First-principles data

Task: estimate the GW (G0W0 from PBE) result for zinc-blende AlAs (F-43m) (-3% uniaxial strain along [111], other dimensions held).
Answer: calculated minimum direct energy gap 2.525 eV
In experiments on unstrained AlAs (zincblende, F-43m), the smallest direct gap is 3.14 eV (300 K, transmission).

Q: What does PW91 give for t-ZrO2?
A: The calculated minimum direct energy gap is 4.165 eV.
In the lab, ZrO2 (tetragonal, P42/nmc) shows a smallest direct gap of 5.87 eV (film, nanostructure, 5 nm layers in Al2O3 nanolaminate, Al2O3 absorption subtracted, optical transmission and reflection).

Task: estimate the r2SCANh result for ScTaCl8 (P2).
Answer: calculated minimum direct energy gap 3.118 eV

Q: What does PBE0 give for CdSiNSb (P3m1) (at 0.5 GPa)?
A: The calculated minimum direct energy gap is 0.855 eV.

Task: estimate the PBE+D3(BJ) result for Cu1 S2 Sb1 (Pnma, orthorhombic).
Answer: calculated minimum direct energy gap 0.980 eV
Experiment gives Cu1 S2 Sb1 (Pnma) a smallest direct gap of 1.41 eV (orthorhombic chalcostibite, powder, UV-VIS-NIR diffuse reflectance).

Q: What does hybrid DFT (HSE06) give for α-B (R-3m, rhombohedral) (ε_biax = -2.4% in the (10-10) plane)?
A: The calculated minimum direct energy gap is 2.354 eV.
As measured, B (amorphous) has a smallest direct gap of 2.08 eV (298 K, onset of direct absorption, tentative assignment, 0.37 um film, optical absorption).

Q: What does HSE06@PBE give for Hf1 O8 Si2 Zr1 (I-4m2, tetragonal) (ε_biax = -4.5% in the (110) plane)?
A: The calculated minimum direct energy gap is 7.146 eV.

Task: estimate the DFT (PBEsol) result for La1 Lu1 O6 Sc2 (Pm, monoclinic).
Answer: calculated minimum direct energy gap 3.344 eV

Task: estimate the HSE06@PBE result for Ge1 Si2 (Imm2, orthorhombic).
Answer: calculated minimum direct energy gap 1.614 eV

Task: estimate the GW (G0W0 from PBE) result for Al1 In1 N3 Sc1 (P3m1, trigonal).
Answer: calculated minimum direct energy gap 3.478 eV

Task: estimate the HSE06@PBE result for Cd2 S3 Se1 Zn2 (P3m1, trigonal) (under uniaxial strain of +1% in the [0001] direction).
Answer: calculated minimum direct energy gap 2.131 eV

Q: What does HSE06@PBE give for AlB2P3 (P3m1)?
A: The calculated minimum direct energy gap is 2.277 eV.